| Crystal | Symmetry | Case | observed | Theory | Remark | Work function φ [eV] |
|---|---|---|---|---|---|---|
| Hf2ZrCN2 | P-3m1 | (10-10) surface, 8.4 Å film | - | DFT (PBEsol) | - | 3.47 |
| Ca<sub>2</sub>PdCd | - | thin (010)-oriented layer, about 8 Å thick (on the ordered crystal's own axes), with Ba for the outermost Ca | - | DFT (PBEsol) | - | 2.40 |
| TiPS<sub>3</sub> | R-3 | 2D slab, 2 layers | - | optB86b-vdW | - | 4.38 |
| MoGeSi | I4mm | (110) face, 11.5 Å film | - | rev-vdW-DF2 | - | 4.49 |
| Fe<sub>2</sub>Ni | Cmme | (110) face, 3.5 Å film | - | DFT (r2SCAN) | doubtful: the cell's symmetry or starting geometry may have kept it from a lower structure | 4.14 |
| TaMoS<sub>4</sub> | C2/m | 2D slab, 2 layers | - | r2SCAN+D3(BJ) | - | 6.12 |
| Nb | Im-3m | (110) surface, 7.0 Å film | work function = 4.63 eV ((110) face) | revPBE | - | 4.44 |
| WNi4 | I4/m | (110) surface, 12.0 Å film | - | vdW-DF | - | 4.01 |
| BN | - | (110) film, about 8 Å thick, with In for the outermost B | - | DFT (PBE) | - | 3.90 |
| ScVSi<sub>4</sub> | F222 | (110) face, 8.4 Å film | - | DFT (PBE) | - | 3.76 |
| PbGe | F-43m | (110) surface, 13.7 Å film | - | DFT (PBE) | - | 4.26 |
| ScGe<sub>2</sub>SbSe<sub>5</sub> | P3m1 | 2D slab, 2 layers | - | DFT (LDA) | doubtful | 4.16 |